PBEsol0 predicts that AlBN$_{2}$ [P$\bar{6}$m2] (at 2 GPa) has a theoretical minimum direct band gap of 4.052 eV.
r2SCAN gives cubic strontium disilicide (-3% biaxial strain in the (111) plane) a lowest zone-center optical phonon frequency (negative if imaginary) of 66.90 1/cm.
PET-OMAD-S (machine-learned potential) gives TaZrC$_{2}$ [P4/mmm] (remark: without LO-TO splitting) a highest Γ-point phonon frequency of 636 1/cm.
PET-OMat-S (machine-learned potential) gives InBPAs [R3m] a K$_{0}$ of 73 GPa.
r2SCAN predicts that PtGe3Se3Te [P4/mmm] (+2% uniaxial strain along [110]) has an a-axis lattice constant of 5.616 Å, a lattice constant c of 5.496 Å, a crystallographic density D$_{x}$ of 7.451 g/cm³, an average distance from each atom to its closest neighbor of 2.748 Å, a shortest bond length from Pt to its first coordination sphere of 2.748 Å and a distance from Pt to its farthest first-shell neighbor of 2.808 Å.
revTPSS gives CdRb$_{2}$Se$_{2}$O$_{6}$ [R$\bar{3}$m] (remark: doubtful) a hole effective mass (harmonic mean over directions) of 7.090 m_0.
SevenNet-0 (machine-learned potential) gives Pb2SnNbO6 [P4/mmm] (at 12 GPa) an atomic volume of 13.1 Å^3/atom.
LDA gives AlGa$_{2}$InAs$_{4}$ [Cm] (-1.5% uniaxial strain along [001]) an a-axis lattice constant of 13.46 Å, a unit-cell parameter b of 4.068 Å, a lattice constant c of 6.913 Å, a crystallographic density D$_{x}$ of 5.179 g/cm³, an average distance from each atom to its closest neighbor of 2.443 Å and a shortest bond length from As to its first coordination sphere of 2.397 Å.
PBEsol predicts that Fe$_{2}$BiAlO$_{6}$ [R3] (-0.75% uniaxial strain along [0001]) has an a-axis lattice constant of 5.208 Å, a lattice constant c of 13.75 Å, a crystallographic density D$_{x}$ of 6.840 g/cm³, an average distance from each atom to its closest neighbor of 1.965 Å, a shortest bond length from O to its first coordination sphere of 1.910 Å and a distance from O to its farthest first-shell neighbor of 2.123 Å.
SevenNet-0+D3(BJ) (machine-learned potential) predicts that HfPtS4 [P2/m] has a heat of formation of -1.00 eV atom⁻¹.
PET-OMAD-S (machine-learned potential) gives defect chalcopyrite zinc indium selenide (-2% biaxial strain in the (001) plane) (remark: without LO-TO splitting) a highest Γ-point phonon frequency of 221 1/cm.
LDA gives rocksalt lead selenide [Fm$\bar{3}$m] (+1.6% uniaxial strain along [110]) (remark: without LO-TO splitting) a highest Γ-point phonon frequency of 47 1/cm. When unstrained PbSe (Fm-3m) is measured, the zone-centre TO phonon is 44 cm⁻¹ (300 K).
r2SCAN predicts that Ni$_{3}$CdK$_{4}$F$_{12}$ [R$\bar{3}$m] has a net magnetic moment μ of 0.30 μ_B/atom.
PBEsol predicts that gold [Fm$\bar{3}$m] (-0.8% biaxial strain in the (001) plane) has a crystallographic density D$_{x}$ of 19.30 g/cm³, an average distance from each atom to its closest neighbor of 2.862 Å, a shortest bond length from Au to its first coordination sphere of 2.862 Å, a distance from Au to its farthest first-shell neighbor of 2.894 Å and a strain component in the direction normal to (001) of 1.371 %. In the lab, unstrained Au (Fm-3m) shows a density of 19.32 g/cm³ (cast).
PET-MAD-S 1.6 (machine-learned potential) gives Ta$_{3}$ZrSi$_{4}$ [Pmm2] an atomic volume of 16.5 Å^3/atom.
PET-MAD-S 1.6+D3(BJ) (machine-learned potential) predicts that nevskite (BiSe) [P-3m1] (+0.8% biaxial strain in the (0001) plane) has an atomic volume of 30.2 Å^3/atom. In experiments on unstrained BiSe (Fm-3m), the volume is 26.87 Å³/atom (diffraction).
optB86b-vdW predicts that ZrSi$_{5}$N$_{8}$ [I$\bar{4}$] (-0.75% biaxial strain in the (001) plane) has a theoretical minimum direct band gap of 3.474 eV.
PET-OMat-S (machine-learned potential) gives Cd$_{3}$Ni$_{4}$Ge$_{3}$ [P2/m] an atomic volume of 16.1 Å^3/atom.
MACE-MPA-0 (machine-learned potential) gives tetragonal perovskite strontium stannate a total energy with respect to the Imma structure of 4.91 meV per atom.
LDA gives Pb2FeTaO6 [P4/mmm] (remark: not the ground state) a net magnetic moment μ of 0.32 μ_B/atom.
RPBE gives AgYOTe [P3m1] a theoretical band gap E$_{g}$ of 0.00 eV.
SevenNet-l3i5+D3(BJ) (machine-learned potential) gives Cs2CdZnO3 [Pc] a K$_{0}$ of 60 GPa.
vdW-DF-cx predicts that ZnMgSSe [R3m] has an electron effective mass of 0.16 m_0.
SCAN gives vanadium aluminum carbide MAX phase [P6$_{3}$/mmc] (-1% biaxial strain in the (0001) plane) a density of states within about 0.2 eV of the Fermi energy of 0.525 states/eV per atom.
PBE gives Si$_{3}$GeSn$_{2}$ [Imm2] an atomic volume of 25.9 Å^3/atom.
PBE predicts that Ge3Si [R3m] (+2.4% biaxial strain in the (11-20) plane) has a lowest zone-center optical phonon frequency (negative if imaginary) of 71.32 1/cm.
RPBE predicts that rocksalt cesium chloride [Fm$\bar{3}$m] (remark: without LO-TO splitting) has a highest Γ-point phonon frequency of 70 1/cm. Experiment gives CsCl (Pm-3m) a highest zone-centre phonon of 101 cm⁻¹ (film, far-infrared transmission).
PBE0 gives ScInN$_{2}$ [P3m1] (P3m1 order with 50% unlike pairs) (remark: doubtful: it includes the strain energy of another functional's geometry) a total energy with respect to the P3m1 configuration with 25% unlike-atom pairs of 8.364 meV per atom.
r2SCAN predicts that TiW2NbO8 [Pmmm] (+3% uniaxial strain along [010], other dimensions held) has an average distance from each atom to its closest neighbor of 2.006 Å, a shortest bond length from W to its first coordination sphere of 1.968 Å and a distance from W to its farthest first-shell neighbor of 2.056 Å.
PBE+D3(BJ) gives W$_{4}$S$_{5}$Te$_{3}$ [Cm] (-3.6% biaxial strain in the (100) plane) (remark: doubtful: the gap is so narrow that the bands may be crossed or inverted) a theoretical band gap E$_{g}$ of 0.08 eV.
LDA gives Zn$_{6}$WTi [P4/mmm] (+3% biaxial strain in the (001) plane) an atomic volume of 14.0 Å^3/atom.
mBJ gives Zn$_{5}$MgO$_{6}$ [P3m1] a theoretical minimum direct band gap of 2.782 eV.